Pt3O4 (Pm-3n): calculated and measured properties

### Lattice constant a
| source | value | notes |
|---|---|---|
| expt. | 5.585 Å | - |
| expt. | 5.58 Å | - |
| r²SCAN | 5.606 Å | calculated |